DFT results

Calculations on rutile HfO2 (space group P42/mnm) with DFT-LDA yield a Hill shear modulus of 107.6 GPa, a Hill-averaged Young's modulus of 281.3 GPa, a c11 of 294.9 GPa, a c12 of 220.4 GPa and a c13 of 169.9 GPa. Experimentally, HfO2 (P21/c) has a shear modulus of 109.2 GPa (powder, sonic resonance at room temperature). Experimentally, HfO2 (monoclinic, P21/c) has a Young's modulus of 240 GPa (298 K).